Calculated properties

terbium scandate (TbScO3) in Pnma was studied in revPBE+D3, where its volume equals 12.3 Å³ per atom. Experimentally, it has a volume of 12.39 Å³/atom (diffraction).
cubic zirconium(IV) carbide was studied in revPBE, where its bulk modulus equals 216 GPa. When it is measured, the bulk modulus is 220 GPa (single crystal, 298 K).